NiCuO4 [Imma], (110) surface, 6.0 Å film | CHGNet 0.3.0 (machine-learned potential) | surface energy per unit area: 0.5 J m-2
TiRu3O8 [Immm] | DFT (PBEsol) | mean atomic volume: 10 Å3/atom
rhombohedral CuZn [R-3m] | revPBE | density of states within about 0.4 eV of the Fermi energy: 0.259 states/eV per atom
trigonal Pb3SSeTe [P3m1], (11-20) face, film 4.3 angstroms in thickness | MACE-MPA-0 (machine-learned potential) | surface energy per unit area: 0.1 J m-2
orthorhombic Al3SbAs2 [Imm2] | DFT (PBEsol) | calculated max. energy gap near E_F: 0.952 eV | calculated electronic gap between occupied and empty levels: 0.952 eV
A15 Nb3Os [Pm-3n], neutral Os-on-Nb antisite, 32-atom cell, Nb-rich | DFT (PBE) | E_form: 1.4 eV
triclinic MgH2WO5 [P-1] | DFT (PBE) | mass density: 4.327 g/cm^3 | average nearest-neighbor distance: 1.551 Å | cell parameter a: 5.763 Å | b lattice parameter: 5.903 Å | cell parameter along the c axis: 7.016 Å | average distance from W to its 4 nearest neighbors: 1.800 Å
monoclinic Pt2GeSi [P2_1/c] | DFT (LDA) (remark: doubtful: it includes the strain energy of another functional's geometry) | ΔH_f: -0.6 eV/atom
trigonal Mg6TeSe5 [P31m] | DFT (PBEsol) | bulk modulus: 46 GPa
TaSnSe2S2, two-dimensional structure | DFT (PBEsol) | work function: 5.3 eV
beta-GaS [P6_3/mmc] | PBE+D3(BJ) | calculated E_g^dir: 1.590 eV; vs expt.: smallest direct gap 3.1 eV (hexagonal layered)
cubic SnTe, (001) face, film 9.4 angstroms in thickness | DFT (LDA) (remark: doubtful: it includes the strain energy of another functional's geometry) | surface energy per unit area: 0.3 J m-2
SnGeN2 [Ima2], (010) surface, 7.8 Å film | DFT (PBE) | average nearest-neighbor distance: 1.924 Å | film thickness t from the outermost nuclear positions: 5.964 Å | shortest interatomic distance d_min: 1.749 Å
MgZnO2 [P-4m2], Cu substituting for Zn, 1 in 8 | DFT (r2SCAN) | total spin moment m_s of the cell: 1 Bohr magnetons | largest on-site spin moment: 0.627 Bohr magnetons
fluorite CaF2 | SevenNet-0 (machine-learned potential) | mean atomic volume: 14 Å3/atom; vs expt.: volume 13.58 Å³/atom (diffraction)
hexagonal Y2In [P6_3/mmc], (11-20) face, film 10.6 angstroms in thickness | vdW-DF-C09 | density of states within about 0.2 eV of the Fermi energy: 1.169 states/eV per atom
α-SnO, two-dimensional structure, number of layers: 4 | DFT (r2SCAN) | calculated electronic band gap: 0.4 eV; vs expt.: SnO (P4/nmm): optical gap 4.2 eV (nanostructure, 1 layer, electron energy-loss onset)
rokühnite (H4FeO2Cl2), neutral vacancy on the O sublattice (V_O), supercell size: 36 atoms | DFT (LDA) | total spin moment m_s of the cell: 16 Bohr magnetons | largest on-site spin moment: 3.458 Bohr magnetons
monoclinic Sr2CN2Cl2 [C2/m], (010) face, film 8.5 angstroms in thickness | r2SCAN+D4 | ionization energy: 5.0 eV
InAlTe2 [P-6m2] | rev-vdW-DF2 | bulk modulus: 23 GPa
beta-Si3N4 [P63/m], (0001) surface, 7.3 Å film | PBE0@PBE | ionization energy: 7.1 eV
rutile SnO2 [P42/mnm], under +3% of biaxial strain in the (001) plane | revPBE+D3(BJ) | calculated max. energy gap near E_F: 1.078 eV | calculated electronic gap between occupied and empty levels: 1.078 eV; vs expt.: unstrained SnO2 (P42/mnm): band gap 3.6 eV (bulk)
WMo2 [I4/mmm], (110) surface, 4.4 Å film | optB88-vdW (remark: doubtful: it includes the strain energy of another functional's geometry) | surface energy per unit area: 3.0 J m-2
C40 NbSi2 [P6222], (0001) surface, 8.8 Å film | DFT (PBEsol) | work function: 4.1 eV; vs expt.: NbSi2 (P6222): work function 4.19 eV (298 K)